| Compound | Symmetry | System | Theory | Theoretical band gap [eV] | expt. |
|---|---|---|---|---|---|
| rutile GeO₂ | P4₂/mnm | - | PW91 | 1.35 | band gap 4.68 eV (rutile) |
| antifluorite K2O | Fm-3m | - | PBE0 | 3.90 | - |
| 2H-SnS2 | P-3m1 | -3% biaxial strain in the (0001) plane | DFT-HSE06 | 2.04 | unstrained SnS2 (CdI2 type, P-3m1): band gap 2.22 eV (single crystal, 300 K, indirect, allowed transitions, optical absorption) |
| phase III KNO₃ | - | at 8 GPa | HSE06@PBE | 5.08 | - |
| zinc-blende ZnS | F-43m | at 4.5 GPa | GW (G0W0@PBE) | 3.61 | ZnS (sphalerite, F-43m) at ambient pressure: band gap 3.6 eV (at Γ) |
| antifluorite Li₂S | - | - | GW (G0W0@PBEsol) | 4.95 | - |
| Hf₂CP | P-3m1 | - | PW91 | 0.00 | - |
| LaIn₃ | Pm-3m | +1.5% uniaxial strain along [110] | PBE+D3(BJ) | 0.00 | unstrained LaIn3 (AuCu3 type, Pm-3m): band gap 0 eV (a metal, no gap) |
| ordered HgTe₀.₇₅Se₀.₂₅ | P-43m | - | DFT-PBEsol | 0.00 | - |
| PtAg₂ | P-3m1 | on the lattice of PtCu2 | DFT-r2SCAN | 0.00 | - |
| RuAl | P-6m2 | - | DFT (LDA) | 0.00 | RuAl (Pm-3m): band gap 0 eV (metallic, no gap) |
| Sc₃RhAu₂ | P-3m1 | - | DFT-PBEsol | 0.00 | - |
| alpha-GeTe | - | +1% biaxial strain in the (11-20) plane | PBE0@PBE | 1.07 | unstrained GeTe (R3m): optical gap 0.5 eV |
| Li₂AlZn | F-43m | 1 + 1 superlattice | PBE+D4 | 0.00 | - |
| cubic Li₃Sb | - | +0.5% uniaxial strain along [111] | DFT-r2SCAN | 1.14 | unstrained Li3Sb (β, Fm-3m): band gap 1.25 eV |
| AlBP₂ | P-4m2 | at 20 GPa | DFT-PBEsol | 0.00 | - |
| c-BAs | - | +2.25% biaxial strain in the (001) plane | GW (G0W0@PBEsol) | 1.28 | unstrained BAs (zincblende, F-43m): band gap 1.82 eV |
| MoGeSi | Fdd2 | - | PW91 | 0.00 | - |
| rock-salt ScN | - | +1% uniaxial strain along [001] | DFT-r2SCAN | 0.32 | unstrained ScN (Fm-3m): band gap 0.9 eV |
| Ga₂AlN₃ | P3m1 | - | GW (G0W0@PBE) | 3.61 | Ga2AlN3 (alloy, P63mc): band gap 4.09 eV (film, photoluminescence peak) |
| YAuO2 | P63/mmc | on the lattice of ScAuO2 | GLLB-SC | 3.75 | - |
| Cu | Fm-3m | +3% uniaxial strain along [111], other dimensions held | LDA (VWN) | 0.00 | unstrained Cu (Fm-3m): band gap 0 eV (a metal, no gap) |
| Mo3Al5 | P4/mmm | on the lattice of Nb3Al5 | PW91 | 0.00 | - |
| BeZnS2 | P-4m2 | +1% uniaxial strain along [100] | DFT-PBEsol | 2.92 | - |
| PbSe₂ | P4₂/mnm | - | LAK | 0.00 | - |
| MgHgO2 | P-4m2 | - | HSEsol | 1.14 | - |
| zinc-blende BeSe | F-43m | at 5 GPa | GW (G0W0@PBE) | 3.68 | BeSe (F-43m) at ambient pressure: band gap 4.0 eV |
| tetragonal LaC₂ | I4/mmm | +2.4% biaxial strain in the (001) plane, other dimensions held | DFT-r2SCAN | 0.00 | unstrained LaC2 (I4/mmm): band gap 0 eV (a metal, no gap) |
| B2 LiHg | - | - | LAK | 0.00 | - |
| vacancy-ordered double perovskite Cs₂SnCl₆ | Fm-3m | -1% biaxial strain in the (001) plane | AM05 | 2.43 | unstrained Cs2SnCl6 (vacancy-ordered double perovskite, Fm-3m): band gap 3.9 eV |
| MgO | Fm-3m | +1% biaxial strain in the (111) plane | GW (G0W0@PBE) | 6.91 | unstrained MgO (Fm-3m): band gap 7.77 eV (reflectance) |
| rock-salt KCl | Fm-3m | - | PBE0 | 7.35 | band gap 8.4 eV (direct) |